When wurtzite CdTe [P63mc] is calculated with DFT-PBEsol, the volume is 34.2 Å³ per atom. Measurements on CdTe (F-43m) find a volume of 34.01 Å³/atom (diffraction).
We ran DFT-PBE on Na$_8$SO$_3$ [Pm-3m, #221] and found that its volume is 16.8 Å³ per atom.
We ran PET-OMAD-S (machine-learned potential) on YCo2Si2 [I4/mmm] and found that its volume is 14.2 Å³ per atom.
We ran PBE+D3(BJ) on MgO (-1.5% isotropic strain within the (001) plane) and found that its volume is 9.1 Å³ per atom. Experimentally, unstrained MgO (Fm-3m) has a volume of 9.34 Å³/atom (296 K, diffraction).